Calculated properties

Formula & Space group & Case & Method & Result & expt. \\
\hline
monoclinic InGa₂Al₂Sb₅ & Cm & +1.6% biaxial strain in the (010) plane & PET-OMAD-S (machine-learned potential) & atomic volume 30.6 Å³/atom & - \\
orthorhombic TaTiSi₄ & Amm2 & on the lattice of ZrTiSi4 & DFT-r2SCAN & D(E) averaged from about 0.2 eV below to about 0.2 eV above E_F 0.438 states/eV per atom & - \\
orthorhombic Na₂SiO₃ & Cmc2₁ & - & WC & atomic volume 12.9 Å³/atom & volume = 12.58 Å³/atom (diffraction) \\
cubic La₄SbAs₃ & Pm3̄m & - & PET-MAD-S 1.6 (machine-learned potential) & incompressibility 57 GPa & - \\
B2 TaRu & - & - & rSCAN & atomic volume 15.7 Å³/atom & volume = 16.19 Å³/atom (diffraction) \\
Zn5SSe3Te & Imm2 & - & DFT-PBE & incompressibility 55 GPa & - \\
orthorhombic KScZr₂O₆ & Amm2 & - & DFT-PBEsol & CBM effective mass 1.47 m₀ & - \\
monoclinic MnSiCO & Cm & -1.5% biaxial strain in the (001) plane & MACE-MPA-0 (machine-learned potential) & atomic volume 11.7 Å³/atom & - \\